First-principles data

DFT (PBEsol) predicts that rhombohedral BiAgCuKCl6 [R3, rhombohedral] (remark: doubtful) has a mh* (harmonic average over directions) of 2.849 m0.

rSCAN predicts that tetragonal Al2IrW3Ta2 [P4mm, tetragonal] has a calculated band gap Eg of 0.00 eV.

HSE06 hybrid DFT gives tetragonal Al2AgTa [P4/mmm, tetragonal] an average DOS within approximately ±0.2 eV of the Fermi level of 0.199 states/eV per atom and an avg. Fermi velocity vF of 6.545 10⁵ m/s.

DFT (PBEsol) gives orthorhombic PbSn2SiO8 [Cmm2, orthorhombic] a lowest zone-center optical phonon frequency (negative if imaginary) of 82.47 cm^-1, a Tr(κL)/3 at 300 K of 13.09 W/(m K) and a directionally averaged lattice thermal conductivity at 300 K without isotope scattering of 13.27 W/(m K).

optB86b-vdW predicts that orthorhombic ZnRh2Ta [Pmmm, orthorhombic] has an atomic volume of 14.7 Å^3/atom.

HSE06 hybrid DFT predicts that tetragonal GaTlF4 [P4/mmm, tetragonal] (at the lattice parameters of CsGaF4) (remark: doubtful: two programs disagree under PBEsol) has a calculated direct gap Eg,dir of 5.869 eV.

DFT-LDA gives VAl [Cm] an average DOS within approximately ±0.2 eV of the Fermi level of 0.777 states/eV per atom.

vdW-DF3-opt2 predicts that rhombohedral W3PN2 [R32, rhombohedral] (remark: doubtful: it includes the strain energy of another functional's geometry) has a ΔHf of -0.09 eV/atom.

Measurements on AgInSe2 (I-42d) find a volume of 27.27 Å³/atom (diffraction). HSE06 hybrid DFT gives monoclinic silver indium selenide [C2/m, monoclinic] an atomic volume of 22.7 Å^3/atom.

PBEsol+D3 predicts that rhombohedral In7P2As2Sb3 [R3m, rhombohedral] has a ΔHf of -0.10 eV/atom.

PET-OMAD-S (machine-learned potential) gives tetragonal Pt2MoW [P4/mmm, tetragonal] an atomic volume of 14.9 Å^3/atom.

M11 gives monoclinic Rb3At2IBr3Cl3 [Cm, monoclinic] a calculated band gap Eg of 7.49 eV.

optB88-vdW predicts that tetragonal V3Te2 [I4/mmm, tetragonal] has an average DOS within approximately ±0.2 eV of the Fermi level of 0.794 states/eV per atom.

r2SCAN meta-GGA predicts that rhombohedral Sc2SeS [R3m, rhombohedral] has an atomic volume of 19.0 Å^3/atom.

DFT (PBEsol) predicts that LiTiRuP [F-43m] has an atomic volume of 12.4 Å^3/atom.

PET-MAD-S 1.6 (machine-learned potential) gives rhombohedral Ga7P2As3Sb2 [R3m, rhombohedral] an atomic volume of 23.7 Å^3/atom.